At the HSE06@PBE level, hexagonal MoSSe (space group P6̄m2) (remark: doubtful: the step to a band edge, which was taken from another method's bands, may not hold here) shows a calculated energy gap of 0.65 eV. Measurements on MoSSe (P3m1) find an optical gap of 1.78 eV (film, 1 layer, 0 K, photoluminescence of the neutral exciton).
At the r²SCAN level, HgZn7Te8 (space group Pm) (+3% biaxial strain in the (010) plane) shows a harmonic average of the effective mass of holes over crystal directions of 0.220 m_e and a ⟨σ_∥⟩ (tension positive) of 2.624 GPa.
According to revTPSS, KSrNbTaO6 (space group F-43m) (on the lattice of KSrNbBiO6) has a density of states within about 0.2 eV of the Fermi energy of 0.205 states/eV per atom.
According to PBE+D3(BJ), WMoSSe3 (space group Pmn21) (+1% biaxial strain in the (010) plane) has a V/N of 19.5 Å^3/atom.
At the GGA-PBEsol level, Lu4ScGaAl2O12 (space group R3) shows a V/N of 11.4 Å^3/atom.
According to revTPSS, PtNi (space group R-3m) (remark: doubtful: it includes the strain energy of another functional's geometry) has an E_f of -0.04 eV atom⁻¹. When PtNi (P4/mmm) is measured, the formation enthalpy is -19 kJ/mol, or -0.096 eV/atom (298 K, calorimetry).
According to GGA-PBEsol, trigonal HfWCN (space group P3m1) (cell parameters taken from HfNbCN) has a mean nearest-neighbour (NN) spacing of 2.210 Å and an average W-site bond length (6 nearest neighbors) of 2.193 Å.
At the GGA-PBE level, monoclinic TiNb₅C₅ (space group Cm) shows a V/N of 12.1 Å^3/atom.
According to r²SCAN, AgGaSn (space group I4mm) (+2% biaxial strain in the (001) plane) (remark: doubtful) has a ⟨v_F⟩ of 11.64 10⁵ m/s.
According to SevenNet-l3i5 (machine-learned potential), rhombohedral Co₃RuGeSi₃ (space group R3) has a c44 of 70.44 GPa.
At the GGA-PBEsol level, monoclinic Nb₃WO₈ (space group P2/m) shows a density of states within about 0.4 eV of the Fermi energy of 0.436 states/eV per atom.
At the GGA-PBE level, monoclinic ScNbVMo (space group Pm) (+0.75% uniaxial strain parallel to [100]) shows a V/N of 17.1 Å^3/atom.
At the GGA-PBEsol level, tetragonal ScGaP₂O₈ (space group P4̄) (biaxially strained by -2% in the (001) plane) shows an electron band mass of 0.70 m_e.
According to PET-OMat-S (machine-learned potential), monoclinic TiNbMo₂ (space group C2/m) (+4.5% shear, axes [001] and [010]) (remark: without LO-TO splitting) has an ω_max(Γ) of 248 cm^-1.
At the GGA-PBEsol level, PdNiGe (space group P4/nmm) (+3% biaxial strain in the (001) plane, other dimensions held) shows a mean nearest-neighbour (NN) spacing of 2.417 Å, a minimum first-shell distance around Pd of 2.472 Å and a distance from Pd to its farthest first-shell neighbor of 3.151 Å.
At the GGA-PBEsol level, orthorhombic Au₃Ag₃Sb₂ (space group Pmm2) shows an E_f of 0.11 eV atom⁻¹.